DFT results

[Boltzmann equation in r²SCAN] chalcopyrite zinc silicon arsenide (I-42d, no. 122): Wigner coherence term as a fraction of the total lattice thermal conductivity at 300 K (r2SCAN, Boltzmann transport) = 0.72 %, κ_L,max/κ_L,min at 300 K (r2SCAN, BTE) = 1.08, minimum over directions of the lattice thermal conductivity κ_l at 300 K from r2SCAN Boltzmann transport = 20.90 W/(m·K), r2SCAN BTE mode-averaged phonon linewidth normalized by frequency at 300 K = 0.46 %, average lattice thermal conductivity at 300 K (r2SCAN) = 22.01 W/(m·K) [lab value: thermal conductivity = 14 W/(m K) (300 K)]
[Boltzmann equation in r²SCAN] Ca3GeO (Pnma): Wigner coherence term as a fraction of the total lattice thermal conductivity at 300 K (r2SCAN, Boltzmann transport) = 15.27 %, κ_ph anisotropy (most conductive over least conductive direction) at T = 300 K in r2SCAN = 1.12, κ_lat along the lowest-conductivity axis (T = 300 K, r²SCAN) = 2.66 W/(m·K), mode-averaged phonon linewidth normalized by frequency at 300 K with the r2SCAN meta-GGA = 2.3 %, mean κ_lat at T = 300 K obtained by solving the phonon Boltzmann equation with r2SCAN force constants = 2.85 W/(m·K)
[Boltzmann equation in r²SCAN] Mn2AlCr3S8 (R-3m, no. 166): Wigner coherence term as a fraction of the total lattice thermal conductivity at 300 K (r2SCAN, Boltzmann transport) = 1.70 %, r2SCAN BTE mode-averaged phonon linewidth normalized by frequency at 300 K = 0.66 %
[Boltzmann equation in r²SCAN+rVV10] CaCu2S2 (P-3m1): Wigner coherence term as a fraction of the total lattice thermal conductivity at 300 K (r2SCAN, Boltzmann transport) = 11.97 %, κ_L,max/κ_L,min at 300 K (r2SCAN, BTE) = 1.32, minimum over directions of the lattice thermal conductivity κ_l at 300 K from r2SCAN Boltzmann transport = 1.44 W/(m·K), r2SCAN BTE mode-averaged phonon linewidth normalized by frequency at 300 K = 7.63 %, mean κ_lat at T = 300 K obtained by solving the phonon Boltzmann equation with r2SCAN force constants = 1.74 W/(m·K)
[Boltzmann equation in r²SCAN] LuBiS3 (R3c, no. 161): Wigner coherence term as a fraction of the total lattice thermal conductivity at 300 K (r2SCAN, Boltzmann transport) = 9.09 %, κ_L,max/κ_L,min at 300 K (r2SCAN, BTE) = 1.19, κ_lat along the lowest-conductivity axis (T = 300 K, r²SCAN) = 2.25 W/(m·K), r2SCAN BTE mode-averaged phonon linewidth normalized by frequency at 300 K = 3.87 %, mean κ_lat at T = 300 K obtained by solving the phonon Boltzmann equation with r2SCAN force constants = 2.40 W/(m·K)
[Boltzmann equation in r²SCAN] HfNF (P2_1/c, no. 14): Wigner coherence term as a fraction of the total lattice thermal conductivity at 300 K (r2SCAN, Boltzmann transport) = 7.19 %, κ_L,max/κ_L,min at 300 K (r2SCAN, BTE) = 2.29, minimum over directions of the lattice thermal conductivity κ_l at 300 K from r2SCAN Boltzmann transport = 3.61 W/(m·K), r2SCAN BTE mode-averaged phonon linewidth normalized by frequency at 300 K = 2.54 %, average lattice thermal conductivity at 300 K (r2SCAN) = 6.13 W/(m·K)
[Boltzmann equation in r²SCAN] chalcopyrite copper aluminum telluride: Wigner coherence term as a fraction of the total lattice thermal conductivity at 300 K (r2SCAN, Boltzmann transport) = 1.13 %, κ_L,max/κ_L,min at 300 K (r2SCAN, BTE) = 1.01, minimum over directions of the lattice thermal conductivity κ_l at 300 K from r2SCAN Boltzmann transport = 9.76 W/(m·K), r2SCAN BTE mode-averaged phonon linewidth normalized by frequency at 300 K = 1.07 %, mean κ_lat at T = 300 K obtained by solving the phonon Boltzmann equation with r2SCAN force constants = 9.85 W/(m·K) [lab value: thermal conductivity = 0.032 W/(cm K) (chalcopyrite)]
[Boltzmann equation in r²SCAN+rVV10] CsYTe4 (P4/nbm, no. 125): Wigner coherence term as a fraction of the total lattice thermal conductivity at 300 K (r2SCAN, Boltzmann transport) = 8.45 %, κ_L,max/κ_L,min at 300 K (r2SCAN, BTE) = 2.32, minimum over directions of the lattice thermal conductivity κ_l at 300 K from r2SCAN Boltzmann transport = 0.62 W/(m·K), r2SCAN BTE mode-averaged phonon linewidth normalized by frequency at 300 K = 2.46 %, average lattice thermal conductivity at 300 K (r2SCAN+rVV10) = 1.17 W/(m·K)
[Boltzmann equation in r²SCAN] scandium aluminate perovskite: Wigner coherence term as a fraction of the total lattice thermal conductivity at 300 K (r2SCAN, Boltzmann transport) = 5.56 %, κ_L,max/κ_L,min at 300 K (r2SCAN, BTE) = 1.17, κ_lat along the lowest-conductivity axis (T = 300 K, r²SCAN) = 10.78 W/(m·K), r2SCAN BTE mode-averaged phonon linewidth normalized by frequency at 300 K = 1.21 %, mean κ_lat at T = 300 K obtained by solving the phonon Boltzmann equation with r2SCAN force constants = 11.67 W/(m·K)
[Boltzmann equation in r²SCAN] chalcopyrite cadmium silicon arsenide: Wigner coherence term as a fraction of the total lattice thermal conductivity at 300 K (r2SCAN, Boltzmann transport) = 1.54 %, κ_L,max/κ_L,min at 300 K (r2SCAN, BTE) = 1.11, minimum over directions of the lattice thermal conductivity κ_l at 300 K from r2SCAN Boltzmann transport = 7.09 W/(m·K), mode-averaged phonon linewidth normalized by frequency at 300 K with the r2SCAN meta-GGA = 1.0 %, average lattice thermal conductivity at 300 K (r2SCAN) = 7.61 W/(m·K)
[Boltzmann equation in r²SCAN] Y4SeS5 (C2/m, no. 12): Wigner coherence term as a fraction of the total lattice thermal conductivity at 300 K (r2SCAN, Boltzmann transport) = 3.44 %, κ_ph anisotropy (most conductive over least conductive direction) at T = 300 K in r2SCAN = 4.45, κ_lat along the lowest-conductivity axis (T = 300 K, r²SCAN) = 1.49 W/(m·K), mode-averaged phonon linewidth normalized by frequency at 300 K with the r2SCAN meta-GGA = 1.3 %, mean κ_lat at T = 300 K obtained by solving the phonon Boltzmann equation with r2SCAN force constants = 3.87 W/(m·K)
[Boltzmann equation in r²SCAN] Sc3AlO6 (R-3, no. 148): Wigner coherence term as a fraction of the total lattice thermal conductivity at 300 K (r2SCAN, Boltzmann transport) = 4.49 %, κ_L,max/κ_L,min at 300 K (r2SCAN, BTE) = 1.13, minimum over directions of the lattice thermal conductivity κ_l at 300 K from r2SCAN Boltzmann transport = 16.11 W/(m·K), r2SCAN BTE mode-averaged phonon linewidth normalized by frequency at 300 K = 1.11 %, average lattice thermal conductivity at 300 K (r2SCAN) = 17.51 W/(m·K)
[Boltzmann equation in r²SCAN] BaSrCoN2 (C2/m, no. 12): Wigner coherence term as a fraction of the total lattice thermal conductivity at 300 K (r2SCAN, Boltzmann transport) = 4.68 %, mode-averaged phonon linewidth normalized by frequency at 300 K with the r2SCAN meta-GGA = 2.8 %
[Boltzmann equation in r²SCAN+rVV10] ilmenite-type MgGeO3 (R-3): Wigner coherence term as a fraction of the total lattice thermal conductivity at 300 K (r2SCAN, Boltzmann transport) = 1.97 %, κ_L,max/κ_L,min at 300 K (r2SCAN, BTE) = 1.24, minimum over directions of the lattice thermal conductivity κ_l at 300 K from r2SCAN Boltzmann transport = 15.64 W/(m·K), r2SCAN BTE mode-averaged phonon linewidth normalized by frequency at 300 K = 1.10 %, mean κ_lat at T = 300 K obtained by solving the phonon Boltzmann equation with r2SCAN force constants = 18.14 W/(m·K), average lattice thermal conductivity at 300 K for a grain size of 20 nm (r2SCAN+rVV10) = 5.84 W/(m·K)
[Boltzmann equation in r²SCAN] hexagonal tungsten disilicide (P6_222, no. 180): Wigner coherence term as a fraction of the total lattice thermal conductivity at 300 K (r2SCAN, Boltzmann transport) = 1.55 %, κ_L,max/κ_L,min at 300 K (r2SCAN, BTE) = 1.42, minimum over directions of the lattice thermal conductivity κ_l at 300 K from r2SCAN Boltzmann transport = 12.61 W/(m·K), r2SCAN BTE mode-averaged phonon linewidth normalized by frequency at 300 K = 0.72 %, average lattice thermal conductivity at 300 K (r2SCAN) = 14.4 W/(m·K) [lab value: WSi2 (tetragonal, I4/mmm): thermal conductivity = 0.48 W/(cm K)]
[Boltzmann equation in r²SCAN] LiIn5S8 (F-43m, no. 216): Wigner coherence term as a fraction of the total lattice thermal conductivity at 300 K (r2SCAN, Boltzmann transport) = 7.29 %, κ_L,max/κ_L,min at 300 K (r2SCAN, BTE) = 1.00, minimum over directions of the lattice thermal conductivity κ_l at 300 K from r2SCAN Boltzmann transport = 3.90 W/(m·K), r2SCAN BTE mode-averaged phonon linewidth normalized by frequency at 300 K = 2.63 %, average lattice thermal conductivity at 300 K (r2SCAN) = 3.9 W/(m·K)
[Boltzmann equation in r²SCAN+rVV10] BiScTeO6 (P-31c, no. 163): Wigner coherence term as a fraction of the total lattice thermal conductivity at 300 K (r2SCAN, Boltzmann transport) = 9.53 %, κ_L,max/κ_L,min at 300 K (r2SCAN, BTE) = 1.11, minimum over directions of the lattice thermal conductivity κ_l at 300 K from r2SCAN Boltzmann transport = 3.93 W/(m·K), r2SCAN BTE mode-averaged phonon linewidth normalized by frequency at 300 K = 1.71 %, mean κ_lat at T = 300 K obtained by solving the phonon Boltzmann equation with r2SCAN force constants = 4.21 W/(m·K)
[Boltzmann equation in r²SCAN] Cu2MgSiSe2S2 (C2, no. 5): Wigner coherence term as a fraction of the total lattice thermal conductivity at 300 K (r2SCAN, Boltzmann transport) = 2.45 %, κ_L,max/κ_L,min at 300 K (r2SCAN, BTE) = 1.19, minimum over directions of the lattice thermal conductivity κ_l at 300 K from r2SCAN Boltzmann transport = 4.08 W/(m·K), r2SCAN BTE mode-averaged phonon linewidth normalized by frequency at 300 K = 2.85 %, mean κ_lat at T = 300 K obtained by solving the phonon Boltzmann equation with r2SCAN force constants = 4.48 W/(m·K)
[Boltzmann equation in r²SCAN] CaTiTeO6 (P312, no. 149): Wigner coherence term as a fraction of the total lattice thermal conductivity at 300 K (r2SCAN, Boltzmann transport) = 3.10 %, κ_L,max/κ_L,min at 300 K (r2SCAN, BTE) = 1.86, minimum over directions of the lattice thermal conductivity κ_l at 300 K from r2SCAN Boltzmann transport = 4.55 W/(m·K), mode-averaged phonon linewidth normalized by frequency at 300 K with the r2SCAN meta-GGA = 1.7 %, average lattice thermal conductivity at 300 K (r2SCAN) = 7.16 W/(m·K)
[Boltzmann equation in r²SCAN] Ge3P4 (P-43m): Wigner coherence term as a fraction of the total lattice thermal conductivity at 300 K (r2SCAN, Boltzmann transport) = 0.47 %, κ_L,max/κ_L,min at 300 K (r2SCAN, BTE) = 1.00, minimum over directions of the lattice thermal conductivity κ_l at 300 K from r2SCAN Boltzmann transport = 24.62 W/(m·K), r2SCAN BTE mode-averaged phonon linewidth normalized by frequency at 300 K = 0.28 %, average lattice thermal conductivity at 300 K (r2SCAN) = 24.62 W/(m·K)
[Boltzmann equation in r²SCAN] La2CrO6 (C2/c, no. 15): Wigner coherence term as a fraction of the total lattice thermal conductivity at 300 K (r2SCAN, Boltzmann transport) = 18.22 %, κ_L,max/κ_L,min at 300 K (r2SCAN, BTE) = 1.91, κ_lat along the lowest-conductivity axis (T = 300 K, r²SCAN) = 1.38 W/(m·K), r2SCAN BTE mode-averaged phonon linewidth normalized by frequency at 300 K = 3.87 %, mean κ_lat at T = 300 K obtained by solving the phonon Boltzmann equation with r2SCAN force constants = 2.12 W/(m·K)
[Boltzmann equation in r²SCAN] Ca3GeN3 (R-3): Wigner coherence term as a fraction of the total lattice thermal conductivity at 300 K (r2SCAN, Boltzmann transport) = 5.18 %, κ_L,max/κ_L,min at 300 K (r2SCAN, BTE) = 1.11, κ_lat along the lowest-conductivity axis (T = 300 K, r²SCAN) = 6.43 W/(m·K), r2SCAN BTE mode-averaged phonon linewidth normalized by frequency at 300 K = 1.61 %, mean κ_lat at T = 300 K obtained by solving the phonon Boltzmann equation with r2SCAN force constants = 6.90 W/(m·K)
[Boltzmann equation in r²SCAN] chalcopyrite-type ZGP: Wigner coherence term as a fraction of the total lattice thermal conductivity at 300 K (r2SCAN, Boltzmann transport) = 0.51 %, κ_L,max/κ_L,min at 300 K (r2SCAN, BTE) = 1.00, minimum over directions of the lattice thermal conductivity κ_l at 300 K from r2SCAN Boltzmann transport = 41.56 W/(m·K), r2SCAN BTE mode-averaged phonon linewidth normalized by frequency at 300 K = 0.71 %, mean κ_lat at T = 300 K obtained by solving the phonon Boltzmann equation with r2SCAN force constants = 41.60 W/(m·K), mean phonon thermal conductivity κ_ph at 300 K and 20 nm grain size calculated with the r2SCAN functional = 4.58 W/(m·K) [lab value: thermal conductivity = 36 W/(m K) (chalcopyrite, single crystal)]
[Boltzmann equation in r²SCAN] HgGa4As4Se (R3m, no. 160): Wigner coherence term as a fraction of the total lattice thermal conductivity at 300 K (r2SCAN, Boltzmann transport) = 3.12 %, κ_L,max/κ_L,min at 300 K (r2SCAN, BTE) = 5.52, minimum over directions of the lattice thermal conductivity κ_l at 300 K from r2SCAN Boltzmann transport = 1.02 W/(m·K), r2SCAN BTE mode-averaged phonon linewidth normalized by frequency at 300 K = 2.46 %, mean κ_lat at T = 300 K obtained by solving the phonon Boltzmann equation with r2SCAN force constants = 4.10 W/(m·K), mean phonon thermal conductivity κ_ph at 300 K and 20 nm grain size calculated with the r2SCAN functional = 2.16 W/(m·K)